KHTe<sub>2</sub>O<sub>6</sub>F<sub>2</sub>(0 1 1) surface (P1)
functional: r2SCAN+rVV10
surface formation energy: 0.28 J m⁻²

CaP<sub>2</sub>O<sub>6</sub> (C2/c)
functional: r2SCAN+rVV10
mean atomic volume: 13.2 A^3/atom
measured: CaP2O6 (Cc): volume 13.07 Å³/atom (296 K, diffraction)

xenotime-type ScPO<sub>4</sub>, ion: H, by: interstitial, directions: 1
functional: a search for hops corrected in HSE06 (with a learned potential, which alone relaxed some or all structures)
HSE06-calculated migration energy E<sub>m</sub> of H_i along the easiest route: 0.27 eV

MnCo<sub>6</sub>B<sub>3</sub> (P6<sub>3</sub>mc)
functional: r²SCAN
net magnetic moment μ: 1.12 μB/atom

MgSnF<sub>4</sub> (P-1)
functional: r²SCAN
theoretical density: 4.54 g/cc
energy above the convex hull of competing phases: 27 meV per atom
energy of cohesion: 4.51 eV/atom

CaAs2O6 (P-31m), (10-11) surface
functional: r2SCAN+rVV10
surface formation energy: 1.03 J m⁻²

MgV<sub>2</sub>O<sub>6</sub> (P-31m)
functional: r²SCAN
formation energy from the elements: -2.57 eV/atom
measured: MgV2O6 (C2/m): formation enthalpy -526.19 kcal/mol (298 K)

KInH4 (Pnma), neutral In vacancy
functional: r²SCAN
change in total supercell magnetisation on introducing a vacancy: 1 Bohr magnetons

Ba<sub>2</sub>La<sub>3</sub>Ti<sub>3</sub>NbO<sub>15</sub> (P3c1)
functional: HSE06
mean atomic volume: 13.2 A^3/atom

Cs<sub>15</sub>NaPd<sub>8</sub>I<sub>16</sub>Cl<sub>32</sub> (Cm)
functional: HSEsol
net magnetic moment μ: 0.00 μB/atom

Ni<sub>2</sub>GaAl(1 1 0) surface (Fm-3m), ISPIN = 1
functional: r²SCAN
surface formation energy: 1.51 J m⁻²

BaRuO<sub>3</sub> (P2<sub>1</sub>/m)
functional: r²SCAN
maximum on-site magnetic moment: 0.69 Bohr magnetons
saturation magnetization: 0.00 T
FM stabilisation energy against the most favourable competing order: -28 meV per magnetic atom
measured: BaRuO3 (3C cubic perovskite, Pm-3m): saturation moment per atom 0.16 μB

Sr<sub>2</sub>AgSF<sub>3</sub> (P4/nmm)
functional: r²SCAN
modulus of rigidity (G): 33 GPa
E-modulus: 86 GPa

AgZn3Pd(PO4)3 (C2/c), (010) surface
functional: r2SCAN+rVV10
surface formation energy: 0.82 J m⁻²

In<sub>3</sub>Al<sub>3</sub>SiS<sub>8</sub> (P222)
functional: PBEsol
calculated direct band gap: 0.62 eV

SrCa<sub>3</sub>SnSi(0001) surface (R-3m)
functional: the study of adsorption in HSE06 (starting from r2SCAN's structures)
HSE06-calculated oxygen adsorption energy ΔE_O: -0.22 eV
HSE06-calculated sulfur adsorption energy ΔE_S: -1.69 eV
E<sub>ads</sub>(O) − E<sub>ads</sub>(S) (HSE06): 1.47 eV

Ti<sub>8</sub>Ru<sub>13</sub>Ge<sub>7</sub> (R3m)
functional: r²SCAN
theoretical density: 9.41 g/cc
energy above the convex hull of competing phases: 39 meV per atom
energy of cohesion: 5.96 eV/atom
total DOS at the Fermi energy: 0.18 per eV per atom

ScMo3N6 (P6322), (10-12) surface
functional: r²SCAN
surface formation energy: 0.95 J m⁻²

LiBiCuSbS4 (Pmn21)
functional: the RPA on parting layers (on PBEsol's orbitals, with r2SCAN+D4's spacing and relaxation)
E<sub>exf</sub> (RPA): 55.1 meV/Å^2

MgSi10B2O24 (Cm)
functional: r²SCAN
formation energy from the elements: -2.89 eV/atom

Ba<sub>2</sub>RuGe<sub>3</sub> (P-62m)
functional: r2SCAN+rVV10
theoretical density: 6.30 g/cc
energy above the convex hull of competing phases: 131 meV per atom
energy of cohesion: 4.38 eV/atom
total DOS at the Fermi energy: 0.53 per eV per atom

Cd3Te2Cl2 (C2/c)
functional: r2SCAN+rVV10
formation energy from the elements: -0.88 eV/atom

TaSiSe (P4/nmm)
functional: r2SCAN+rVV10
modulus of rigidity (G): 41 GPa
E-modulus: 102 GPa

Ba3SiO5 (I4/mcm)
functional: r²SCAN
modulus of rigidity (G): 40 GPa
E-modulus: 103 GPa

Sc<sub>4</sub>ZrN<sub>4</sub>(0 0 1) surface (C2/m)
functional: r²SCAN
surface formation energy: 1.79 J m⁻²

Zr<sub>5</sub>CuCd<sub>4</sub> (P4/n)
functional: r²SCAN
mean atomic volume: 21.0 A^3/atom

antifluorite K2Se (Fm-3m), As on Se's site
functional: the study of a defect (r2SCAN, against HSE06's band edges)
defect formation energy (DFE) with E<sub>F</sub> at the center of the band gap, under defect-favoring growth conditions: 0.74 eV

Mo<sub>9</sub>Zn<sub>7</sub>Al<sub>20</sub>(1 3 3) surface (Fmmm)
functional: r²SCAN
surface formation energy: 2.00 J m⁻²

KSr<sub>15</sub>Ir<sub>8</sub>Ta<sub>8</sub>O<sub>48</sub> (R3)
functional: r²SCAN
mean atomic volume: 12.7 A^3/atom

L12 PtCu<sub>3</sub>(1 0 0) surface
functional: r²SCAN
surface formation energy: 1.91 J m⁻²

δ-MoN(10-10) surface (P6<sub>3</sub>mc), sites: 2
functional: RPA, on RPBE's structures
ΔE<sub>ads</sub> of CO at the RPA level: -0.95 eV

Cs2HgSnTe4 (I-42m)
functional: r2SCAN+rVV10
net magnetic moment μ: 0.00 μB/atom